Computed values

| crystal | symmetry | system | experiment | functional | result |
|---|---|---|---|---|---|
| AlAc4Te3(310) | #221 | - | - | r2SCAN+rVV10 | surface formation energy 0.80 J/m2 |
| NaLaSiSe4 | #19 | - | - | HSE | computed bandgap 3.12 eV |
| Pd2Ag7 | P-31m | - | - | r2SCAN+rVV10 | net magnetic moment μ 0.00 μB/atom |
| Si: the Si(001) surface with 1 Cl, 1 Ge and 3 Si added, structure facfaa | - | - | - | r²SCAN | E_rel (start = 0) -1.79 eV |
| BaAgBi(10-11) | #194 | - | - | GGA-PBE | surface formation energy 0.46 J/m2 |
| BiScGeTe4 | R3m | - | - | r2SCAN+rVV10 | V/N 30.7 Å3/atom |
| LuSF | #129 | - | LuSF (hexagonal β, P63/mmc): density = 6.73 g/cm³ (X-ray density) | r²SCAN | density ρ 8.17 g/cm3; E_compound − E_competing phases 23 meV/atom; cohesive energy of the solid 5.94 eV per atom |
| Eu2NBr | R-3m | - | - | r²SCAN | formation enthalpy -1.61 eV per atom |
| HfPd3 | #221 | - | HfPd3 (P63/mmc): volume = 15.57 Å³/atom (diffraction) | r²SCAN | V/N 15.7 Å3/atom |
| MgB2H2F6 | #147 | gap: HSE06, wavelength: 589, thickness: 500 | - | r²SCAN | computed Kane parameter Ep for the transition across the lowest direct bandgap 0.08 eV |
| SrSi | Pnma | (101) surface | - | RPBE | N adsorption energy (RPBE) -0.98 eV |
| Th2SbN2 | I4/mmm | - | density = 9.17 g/cm³ ((Na0.25Bi0.75)2O2Cl type, X-ray density) | r²SCAN | density ρ 8.94 g/cm3; cohesive energy of the solid 6.55 eV per atom; DOS(EF) 0.18 per eV per atom |